Task: estimate the PBEsol result for HfGeO4 (I4_1/amd).
Answer: harmonic mean of the directional hole effective masses 2.369 m_e, Voigt–Reuss–Hill shear modulus 89.65 GPa, polycrystalline Young's modulus (Hill) 235.8 GPa, second-order elastic constant C11 374.6 GPa and second-order elastic constant C12 80.57 GPa

Task: estimate the LDA result for InAlB2N4 (P3m1).
Answer: harmonic mean of the directional hole effective masses 0.648 m_e, Voigt–Reuss–Hill shear modulus 91.96 GPa, polycrystalline Young's modulus (Hill) 243.7 GPa, second-order elastic constant C11 320.6 GPa and second-order elastic constant C12 184.8 GPa

Measurements on unstrained FeSi2 (Cmce) find a hole mass of 0.9 m_e (multi-band fit to Udono's measured conductivity).
Q: What does r2SCAN give for orthorhombic FeSi2 (-2% biaxial strain in the (010) plane)?
A: The harmonic mean of the directional hole effective masses is 0.276 m_e, the energy relative to the unstrained structure is 13.33 meV atom⁻¹ and the mean in-plane stress σ_∥ (positive = tensile) is -9.106 GPa.

Q: What does PBEsol give for Ag3InAl2Se6 (I212121)?
A: The harmonic mean of the directional hole effective masses is 0.238 m_e and the energy relative to the ordered I-4 structure is 0.488 meV atom⁻¹.

Q: What does PBEsol give for Ba4SnBr10 (I4/m)?
A: The harmonic mean of the directional hole effective masses is 1.633 m_e.

Task: estimate the r2SCAN result for InGa2AlSb4 (Aem2).
Answer: harmonic mean of the directional hole effective masses 0.093 m_e, median optical transition energy 3.384 eV and energy relative to the ordered I-4 structure 1.974 meV atom⁻¹

Task: estimate the LDA result for ordered Ba0.25Sr0.75S (P4/mmm).
Answer: harmonic mean of the directional hole effective masses 0.505 m_e

Q: What does optPBE-vdW give for α-MnO2 (remark: not the ground state; doubtful)?
A: The harmonic mean of the directional hole effective masses is 7.247 m_e.